Task: estimate the HSE result for Cu<sub>3</sub>In<sub>2</sub>Ge [P6/mmm].
Answer: calculated electronic band gap 0.0 eV

Q: What does HSE06+D3(BJ) give for Zr<sub>4</sub>Te<sub>3</sub>Se [I4mm]?
A: The calculated electronic band gap is 0.0 eV.

Task: estimate the DD-r2SCANH result for BaZnPt2O6 [Amm2].
Answer: calculated electronic band gap 2.4 eV

Q: What does r2SCAN+D3(BJ) give for Sn<sub>2</sub>SSe<sub>3</sub> [C2/m]?
A: The calculated electronic band gap is 1.0 eV.

Q: What does HSE give for 2H-ScCuO<sub>2</sub> (-1% uniaxial strain along [1-100])?
A: The calculated electronic band gap is 3.6 eV.
Experimentally, unstrained ScCuO2 (phase not stated) has an optical gap of 3.3 eV.

Task: estimate the SCAN+rVV10 result for KLi2F3 [Immm] (+1.6% biaxial strain in the (010) plane, other dimensions held).
Answer: calculated electronic band gap 7.8 eV

Q: What does RS-DDH give for WZ AlAs (+2.4% uniaxial strain along [0001], other dimensions held)?
A: The calculated electronic band gap is 2.2 eV.
Measurements on unstrained AlAs (F-43m) find a band gap of 2.16 eV (approximate).

Task: estimate the TASK result for ScSb2SeS3Br [Cm].
Answer: calculated electronic band gap 2.1 eV

Q: What does HISS give for VCrIr3Mn3 [P-6m2] (+2% uniaxial strain along [11-20])?
A: The calculated electronic band gap is 0.0 eV.

Task: estimate the HSE06+D3(BJ) result for HfSeH<sub>2</sub> [R-3m].
Answer: calculated electronic band gap 1.1 eV

Task: estimate the HSE result for InGa3O6 [Cm].
Answer: calculated electronic band gap 3.7 eV
Measurements on (In0.25Ga0.75)2O3 (alloy) find a band gap of 4.55 eV (film).

Q: What does WC give for CaY2Au3 [P4/mmm]?
A: The calculated electronic band gap is 0.0 eV.

Task: estimate the M05-2X result for SiGe [P3m1].
Answer: calculated electronic band gap 2.6 eV
As measured, Si0.5Ge0.5 (alloy, amorphous) has an optical gap of 1.43 eV (film, hydrogenated a-Si,Ge:H, about 50 at.% Ge, magnetron sputtered, Tauc plot).

Q: What does GGA-PBEsol give for La2Ni2GeSi [P-6m2]?
A: The calculated electronic band gap is 0.0 eV.

Q: What does HSE12s give for GeS<sub>2</sub> [Fdd2] (-0.8% uniaxial strain along [010])?
A: The calculated electronic band gap is 3.6 eV.
In the lab, unstrained GeS2 (amorphous, glass) shows an optical gap of 3.2 eV (approximate).

Q: What does r²SCAN give for Co<sub>3</sub>Ni [Pm-3m] (at 1.5 GPa)?
A: The calculated electronic band gap is 0.0 eV.

Q: What does HSE give for K<sub>2</sub>PbGeBr<sub>6</sub> [R3] (at 6 GPa)?
A: The calculated electronic band gap is 3.3 eV.

Task: estimate the HSEsol result for V [P6/mmm].
Answer: calculated electronic band gap 0.0 eV
As measured, V (Im-3m) has a band gap of 0 eV (a metal, no gap).

Task: estimate the GW (G₀W₀@PBEsol) result for Cs3Li3P2 [R-3m].
Answer: calculated electronic band gap 2.2 eV

Q: What does HSE give for Pd<sub>3</sub>Cd [Pm-3m]?
A: The calculated electronic band gap is 0.0 eV.

Q: What does DD-r2SCANH give for CsRbTe<sub>2</sub> [Pmc2<sub>1</sub>]?
A: The calculated electronic band gap is 2.4 eV.

Q: What does TM give for NbRuAl [Cmcm]?
A: The calculated electronic band gap is 0.0 eV.

Q: What does HSE give for Ba<sub>2</sub>SrPbSe<sub>4</sub> [P2/m]?
A: The calculated electronic band gap is 2.9 eV.

Q: What does HSE give for CsSrSb<sub>2</sub>As<sub>2</sub> [Pm]?
A: The calculated electronic band gap is 0.0 eV.

Task: estimate the evGW@r2SCAN result for alpha-NaN<sub>3</sub>.
Answer: calculated electronic band gap 8.7 eV

Task: estimate the SCAN result for Rb<sub>2</sub>ZrCl<sub>2</sub>Br<sub>4</sub> [C2/m] (+2% uniaxial strain along [010]).
Answer: calculated electronic band gap 3.3 eV

Task: estimate the revM06 result for Sr4Mg4SiGe3 [Pm].
Answer: calculated electronic band gap 1.5 eV

Task: estimate the GGA-PBEsol result for Bi<sub>2</sub>WO<sub>6</sub> [Aea2] (at 6 GPa) (remark: doubtful: two programs disagree under PBEsol).
Answer: calculated electronic band gap 1.6 eV

Q: What does HISS+SOC give for W<sub>3</sub>ZrTi<sub>2</sub>N<sub>6</sub> [P4/mmm]?
A: The calculated electronic band gap is 0.0 eV.

Task: estimate the B3PW91 result for Ba2PtH4 [I4/mmm] (on the lattice of Sr2PtH4).
Answer: calculated electronic band gap 2.9 eV

Task: estimate the r²SCAN result for HfZr<sub>3</sub>O<sub>8</sub> [P2/m].
Answer: calculated electronic band gap 4.2 eV

Task: estimate the optB86b-vdW result for Nb<sub>4</sub>VCrC<sub>2</sub>N<sub>4</sub> [Cm].
Answer: calculated electronic band gap 0.0 eV